DFT results

With DFT (PBE), we obtain for In₂MgO₆Si (P6̄m2) an electron effective mass m* of 0.18 m_0.
With r2SCAN meta-GGA, we obtain for Hf2ZrSe6 (Immm) an electronic DOS in a window of about ±0.2 eV centered on the Fermi energy of 0.249 states/eV per atom.
Calculations on CsCl-type CuZr with DFT (PBE) yield a cell volume per atom of 17.5 Å3/atom.
With DFT (PBE), we obtain for Si₄VW (Cmmm) a ΔEf of -0.39 eV per atom.
Calculations on beta-NiZn (Pm-3m) (on the lattice of NiMn) with DFT (PBE) yield a calculated VBM–CBM gap of 0.00 eV.
Calculations on MgO₂Zn (Pm) (under biaxial strain of +2% in the (010) plane, other dimensions fixed) with DFT (PBEsol) yield an avg. NN distance rNN of 1.995 Å, a distance from zinc to the closest atom in its first coordination shell of 1.993 Å and a longest Zn–neighbour distance in the first coordination sphere of 2.027 Å.
Calculations on NbNi2Ga (P4/mmm) with PET-OMat-S (machine-learned potential) yield a ΔEf of -0.30 eV per atom.
Calculations on Cd₅SSe₅Zn (Pm) (uniaxial strain ε = +3.6% along [010]) with SevenNet-l3i5 (machine-learned potential) yield a cell volume per atom of 28.4 Å3/atom.
Calculations on Br₄CuKRb (I4̄m2) with PET-OMat-S (machine-learned potential) (remark: without LO-TO splitting) yield a top zone-centre optical mode of 214 cm-1.
Calculations on Si₂VZr (Cmmm) with DFT (PBE) yield a density of 5.324 g/cm³, an avg. NN distance rNN of 2.557 Å, a lattice parameter a of 3.660 Å, a unit-cell edge length b of 4.509 Å, a lattice parameter c of 7.498 Å and an average distance from the Zr site to its 12 nearest neighbors of 2.904 Å.
With DFT (PBE), we obtain for SrZn2CO (P3m1) (remark: doubtful: it includes the strain energy of another functional's geometry) a ΔEf of -0.45 eV per atom.
Calculations on lithium tantalate (Cmcm) with DFT-LDA yield a cell volume per atom of 13.3 Å3/atom. Experimentally, LiTaO3 (R3c) has a volume of 10.57 Å³/atom (293 K, diffraction).
With r2SCAN meta-GGA, we obtain for tetragonal Ruddlesden-Popper Sr3Hf2O7 (I4/mmm) (-1.6% biaxial strain in the (001) plane) a hole effective mass (harmonic mean over directions) of 1.426 m_0, an E_strain of 8.150 meV/atom and a ⟨σ∥⟩ (tension positive) of -5.760 GPa.
With DFT (PBE), we obtain for AsH₃Mg₃ (Pm3̄m) a calculated minimum direct band gap of 2.172 eV.
With PET-OMat-S (machine-learned potential), we obtain for PdPtS₂Te₂ (P2/m) (remark: without LO-TO splitting) a top zone-centre optical mode of 318 cm-1.
With revPBE, we obtain for AlNb₃PtW₃ (R3) a ΔEf of -0.16 eV per atom.